Calculated properties

formula  space group  system  theory  remark  result  observed
Ta5C2Ge2Sn  R3m  -  HSE06  -  volume 17.8 Å³/atom  -
Al2SnSe  I-42d  constrained to the Al2SnTe lattice  HSE12s  -  theoretical smallest direct gap 0.877 eV  -
WO3  Pbcm  -1.5% uniaxial strain along [100]  mTASK  -  theoretical band gap 2.35 eV  WO3 (P21/c): band gap 2.7 eV (n-type)
RuCo2Ga3  P4/mmm  -  PET-OMat-S (machine-learned potential)  -  volume 12.7 Å³/atom  -
MgTe  R-3m  +2% uniaxial strain along [11-20], other dimensions held  HSE06+BSE  -  refractive index at 589 nm with excitons 2.633  -
Ru2TiMoSi4  Pm  -  r2SCAN  doubtful  resistivity at 300 K 152.3 μΩ cm  -
Ge3N4  I-43d  -  PET-OMat-S (machine-learned potential)  -  volume 11.6 Å³/atom  -
Hf3SeS5  R3  -  r2SCAN  doubtful: it includes the strain energy of another functional's geometry  formation energy -1.78 eV/atom  -
Mo4W5  P-3m1  on the lattice of Ta4W5  HSE06  -  lowest optical phonon at the zone centre (negative if imaginary) 116.5 cm⁻¹  -
AuAlSe2  R-3m  -  r2SCAN  -  volume 22.9 Å³/atom  -
CdZnSSe  P3m1  (0001)-plane biaxial strain: -2.4%  PBEsol  -  volume 22.8 Å³/atom  -
Au3TaSSe3  R3m  -  PBEsol  -  electron effective mass 0.18 m_e  -
Ta3W2Mo  P4/mmm  -  SevenNet-l3i5 (machine-learned potential)  -  volume 17.0 Å³/atom  -
CuSnS3  R-3  -1.5% uniaxial strain along [0001]  optB88-vdW  -  density of states within about 0.2 eV of the Fermi level 0.733 states/eV per atom  -
BaCd2O3  Immm  -  AM05  -  electron effective mass 0.19 m_e  -
Ti2MoAl5  I4/mmm  -  PET-OMAD-S (machine-learned potential)  -  formation energy -0.30 eV/atom  -
MgZr3  I4/mmm  -  PET-MAD-S 1.6 (machine-learned potential)  without LO-TO splitting  highest zone-center phonon 245 cm-1  -
Pd4S  P-421c  -  HSE06  -  formation energy -0.34 eV/atom  formation enthalpy -68 kJ/mol (298 K, thermochemical tables)
AsSCl  P21/m  -  rVV10  without LO-TO splitting  highest zone-center phonon 319 cm-1  -
BeAg2SnSe4  I-4  -  PET-MAD-S 1.6 (machine-learned potential)  -  formation energy -0.46 eV/atom  -
ScTiAl4  F-43m  -  MS1  -  formation energy -0.40 eV/atom  -
TiPd3Si8  Pm-3m  -  r2SCAN  -  density of states within about 0.4 eV of the Fermi level 0.340 states/eV per atom  -
LaScGa4  P6/mmm  -  r2SCAN  -  volume 20.3 Å³/atom  -
TaN  Pm-3m  -  mBEEF  -  volume 12.4 Å³/atom  TaN (P6/mmm): volume 11.28 Å³/atom (diffraction)